Computed values

- CsLiGeF6 (C2): GGA-PBEsol V/N 16.7 Å³/atom
- GeNiSiZr₂ (C2/m): GGA-PBEsol V/N 16.1 Å³/atom
- Ag₂GeHgS₃Te (P1): PET-OMAD-S (machine-learned potential) V/N 24.3 Å³/atom
- BiSb₃Se₆ (P2₁/m): HSE06 hybrid DFT V/N 29.6 Å³/atom
- MnP₄Sc₂Ti₃Zr₂ (Cmm2): GGA-PBEsol V/N 15.5 Å³/atom
- Cu₂NiSr (R3̄m): WC V/N 18.6 Å³/atom
- AuHgS (C2/m): r2SCAN meta-GGA V/N 25.0 Å³/atom
- BrCl₅LiNaPb₂ (P1): GGA-PBEsol V/N 26.9 Å³/atom
- MgPtSn (P6̄2m): r2SCAN+D3(BJ) V/N 18.8 Å³/atom
- Au₄Ca₅Ge (P4/mmm): r2SCAN meta-GGA V/N 23.5 Å³/atom
- Ba₂FeLaO₆ (Fm3̄m): GGA-PBEsol (remark: not the ground state) V/N 14.4 Å³/atom
- NbPt₂S₃Te₃ (Cm): rev-vdW-DF2 V/N 23.5 Å³/atom
- Ni₂RhSi₃ (P4/mmm): MACE-MPA-0 (machine-learned potential) V/N 11.8 Å³/atom
- AsSSc₃Se (Imm2): HSE06 hybrid DFT V/N 19.3 Å³/atom
- ordered Hf₀.₅Zr₀.₅N (Pmmn): GGA-PBEsol V/N 11.6 Å³/atom
- LaPbO2Cl (P21/m): r2SCAN meta-GGA V/N 22.7 Å³/atom
- Au₂BaOSr₃ (Immm): r2SCAN meta-GGA V/N 30.2 Å³/atom
- AgBr₆Cs₂Cu (I4/mmm): GGA-PBEsol V/N 30.3 Å³/atom
- Li2PbO3 (C2/c): GGA-PBEsol V/N 10.7 Å³/atom
- HfTi3Se8 (P1): SevenNet-l3i5+D3(BJ) (machine-learned potential) V/N 20.4 Å³/atom
- Au₄CaPd₂ (I4/mmm): GGA-PBEsol V/N 18.0 Å³/atom
- TaW4Mo (P-3m1): EAM (force field) V/N 16.2 Å³/atom
- Al₄As₆BiGa₄Sb (Pm): GGA-PBEsol V/N 24.6 Å³/atom
- Fe6Co6NiPd (Amm2): GGA-PBEsol V/N 11.2 Å³/atom
- As₃GeInZn (Cm): GGA-PBEsol V/N 24.2 Å³/atom
- HInSnSr (P3m1): r2SCAN meta-GGA V/N 24.8 Å³/atom
- AsCa₄H₄P₃Zn₄ (Cm): GGA-PBEsol V/N 16.4 Å³/atom
- Hf₃S₈Sn (R3̄m): GGA-PBEsol V/N 22.5 Å³/atom
- hexagonal Br₃La: MACE-MPA-0+D3(BJ) (machine-learned potential) V/N 30.5 Å³/atom [experiment: volume 30.98 Å³/atom (diffraction)]
- Ce₂CuO₄ (I4/mmm): MACE-MPA-0 (machine-learned potential) V/N 13.4 Å³/atom
- In₄Sc₄Y₅ (I4/m): MACE-MPA-0 (machine-learned potential) V/N 27.2 Å³/atom
- GdNiO₃ (Pnma): MACE-MPA-0 (machine-learned potential) V/N 11.3 Å³/atom